DFT results

At the AM05 level, HfSiC2 [P3m1] (at 2 GPa) shows a cell volume per atom of 12.8 Å^3/atom.
According to PBE+D4, wurtzite silicon carbide (-0.8% biaxial strain in the (11-20) plane) has a cell volume per atom of 10.2 Å^3/atom. Experiment gives unstrained SiC (P63mc) a volume of 10.34 Å³/atom (diffraction).
At the PBE level, Al2AsSb [P-4m2] (-2% biaxial strain in the (001) plane) shows a cell volume per atom of 26.5 Å^3/atom.
According to PBE, Nb<sub>2</sub>TiCN<sub>2</sub> [P-6m2] has a cell volume per atom of 10.8 Å^3/atom.
At the PBE level, lithium [Fm-3m] shows a cell volume per atom of 20.2 Å^3/atom. When Li (Fm-3m) is measured, the volume is 21.35 Å³/atom (diffraction).
At the PBE level, Nb<sub>4</sub>Si<sub>2</sub>CN [P-3m1] shows a cell volume per atom of 13.9 Å^3/atom.
At the PBE level, Ni3S2 [R32] shows a cell volume per atom of 13.5 Å^3/atom. When it is measured, the volume is 13.50 Å³/atom (diffraction).
At the MACE-MPA-0 (machine-learned potential) level, fluorite-type Sn<sub>2</sub>Pt [Fm-3m] (+3% uniaxial strain along [111]) shows a cell volume per atom of 23.7 Å^3/atom. In experiments on unstrained Sn2Pt (Fm-3m), the volume is 22.19 Å³/atom (diffraction).
According to vdW-DF, antifluorite sodium sulfide [Fm-3m] (-1% biaxial strain in the (001) plane) has a cell volume per atom of 24.1 Å^3/atom. In the lab, unstrained Na2S (Fm-3m) shows a volume of 23.39 Å³/atom (diffraction).
At the PBE level, AlB2P3 [I-4m2] shows a cell volume per atom of 14.5 Å^3/atom.
According to r²SCAN+D3(BJ), B1 potassium bromide (at 6 GPa) has a cell volume per atom of 28.4 Å^3/atom. Experimentally, KBr (Fm-3m) at ambient pressure has a volume of 35.94 Å³/atom (diffraction).
At the PBE level, magnesium sulfide [P6<sub>3</sub>mc] shows a cell volume per atom of 23.1 Å^3/atom. In experiments on MgS (Fm-3m), the volume is 17.61 Å³/atom (diffraction).
At the PET-OMAD-S (machine-learned potential) level, hexagonal diamond silicon (+3% biaxial strain in the (0001) plane) shows a cell volume per atom of 21.0 Å^3/atom. In experiments on unstrained Si (Fd-3m), the volume is 20.02 Å³/atom (298 K, diffraction).
At the PET-OMat-S (machine-learned potential) level, Cu [Fm-3m] shows a cell volume per atom of 11.8 Å^3/atom. Measurements on it find a volume of 11.81 Å³/atom (diffraction).
At the MACE-MPA-0 (machine-learned potential) level, LaAl2Ge2 [P-3m1] (-2% uniaxial strain along [0001]) shows a cell volume per atom of 22.6 Å^3/atom. Experiment gives unstrained LaAl2Ge2 (P-3m1) a volume of 22.43 Å³/atom (diffraction).
According to r2SCAN, Ga<sub>2</sub>PSb [P-4m2] has a cell volume per atom of 24.3 Å^3/atom.
At the WC level, half-Heusler lithium zinc nitride shows a cell volume per atom of 9.6 Å^3/atom. In the lab, it shows a volume of 9.67 Å³/atom (diffraction).
According to PET-MAD-S 1.6 (machine-learned potential), Al<sub>2</sub>GaNP<sub>2</sub> [P3m1] (-0.75% biaxial strain in the (0001) plane) has a cell volume per atom of 16.7 Å^3/atom.
At the LDA level, MAX-phase Ti<sub>2</sub>CGe shows a cell volume per atom of 12.7 Å^3/atom.
According to r2SCAN, body-centered tetragonal indium has a cell volume per atom of 26.3 Å^3/atom. Measurements on In (I4/mmm) find a volume of 25.49 Å³/atom (diffraction).
According to PBEsol, B1 lead telluride has a cell volume per atom of 33.4 Å^3/atom. Measurements on it find a volume of 33.60 Å³/atom (diffraction).
According to r2SCAN, potassium tetrabromoplatinate(II) [P4/mmm] (+2% biaxial strain in the (001) plane) has a cell volume per atom of 34.9 Å^3/atom.
At the PET-OMAD-S (machine-learned potential) level, VZn3 [Pm-3m] (at 2 GPa) shows a cell volume per atom of 13.1 Å^3/atom. Experiment gives VZn3 (Pm-3m) at ambient pressure a volume of 14.24 Å³/atom (diffraction).
At the PBEsol level, perovskite potassium magnesium fluoride [Pm-3m] (at 9 GPa) shows a cell volume per atom of 11.5 Å^3/atom. Experiment gives KMgF3 (Pm-3m) at ambient pressure a volume of 12.67 Å³/atom (diffraction).